BaMg2O3 [No. 71]
functional: HSE06
calculated smallest valence-to-conduction band separation at the same k-point: 4.93 eV

CuGaOS(100) surface [No. 14]
functional: r2SCAN
ionization potential: 4.5 eV

CeNi(BO3)2 [R-3]
functional: r²SCAN+U
calculated Eg: 1.5 eV

CuAlTeSe(20-1) surface [No. 9]
functional: r²SCAN+rVV10
specific surface energy: 0.6 J/m^2

Zr2VMn3 [No. 194]
functional: r2SCAN
average volume per atom: 17 Å3/atom

TaCu2(11-22) surface [No. 191]
functional: r2SCAN
specific surface energy: 2.4 J/m^2

K2ZnSiTe4 [No. 15]
functional: r2SCAN
calculated Eg: 1.4 eV

BaCaGe(101) surface [No. 62]
functional: r2SCAN
ionization potential: 2.3 eV

HfFeAl5 [No. 123]
functional: r2SCAN
maximum local magnetic moment: 1.26 Bohr magnetons
μ0M: 0.00 T
Fermi-level spin polarization magnitude: 0.00 %
energy gain of the FM state over the most stable alternative spin configuration: -37.1 meV per magnetic atom

SbClOF8 [No. 33]
functional: r²SCAN+rVV10
density ρ: 3.46 g cm⁻³
decomposition energy (negative if stable): -25 meV/atom
cohesive energy: 2.95 eV/atom

pyrite-type MnTe2
functional: r2SCAN
bulk modulus K: 42 GPa
experiment: bulk modulus = 34.6 GPa (high-pressure neutron powder diffraction)

MgScAlO4 [No. 160]
functional: AFQMC on the volume (with the RPA's size correction)
AFQMC bulk modulus: 172.1 GPa
AFQMC equilibrium volume: 10.77 Å3/atom
relative AFQMC correction to the equilibrium volume: 0.2 %
experiment: MgScAlO4 (rhombohedral YbFe2O4-type layered, R-3m): bulk modulus = 143 GPa (300 K, high-pressure synchrotron powder XRD)

Ag3(SeO4)F [No. 215]
functional: r2SCAN
E_f: -0.7 eV/atom

AlTaO4 [No. 12]
functional: r2SCAN
shear modulus μ: 88 GPa
elastic modulus: 229 GPa

Rb2Mn3O4 [No. 15]
functional: r²SCAN+U
density ρ: 4.47 g cm⁻³
decomposition energy (negative if stable): -33 meV/atom

CaMnGe [No. 129]
functional: r2SCAN
bulk modulus K: 57 GPa

Ni7PdSi8 [No. 2]
functional: r2SCAN
shear modulus μ: 84 GPa
elastic modulus: 219 GPa

Ta3NiB3 [Cmcm]
functional: r²SCAN+DMFT at 600 K with a fixed double counting, paramagnetic
band gap of the paramagnetic state from DMFT: 0.0 eV
correlation-induced mass enhancement calculated with DMFT: 1.08

NbVO4 [Pbcn]
functional: HSE06
calculated smallest valence-to-conduction band separation at the same k-point: 2.09 eV

ThRuSi2 [No. 11]
functional: r2SCAN
average volume per atom: 19 Å3/atom

Sc2CdH2 [No. 139]
functional: the RPA on the bulk modulus (on r²SCAN's orbitals)
random phase approximation (RPA) bulk modulus B: 85 GPa

PbMg2Cl6 [No. 162]
functional: HSE06
calculated Eg: 5.2 eV

CaAl4Si2O10(OH)2 [Cc]
functional: r2SCAN
net magnetization: 0.0 μ_B/atom

Li2CdO2 [P-3m1]
functional: AFQMC on cohesion (with the RPA's size correction)
AFQMC cohesive energy: 3.71 eV/atom
fraction of the cohesive energy due to electron correlation: 41 %